Simulation summary

Formula; Symmetry; Functional; Volume [Å³ per atom]; experiment
Ta2Ti intermetallic; #139; MS-PBEl; 17.6; -
cesium potassium magnesium selenide CsKMgSe2; #119; r2SCAN+rVV10; 34.2; -
calcium tin sulfide CaSnS2; #123; DFT (LDA); 22.6; -
rock-salt LaN; -; PET-MAD-S 1.6 (machine-learned potential); 17.9; volume 18.30 Å³/atom (diffraction)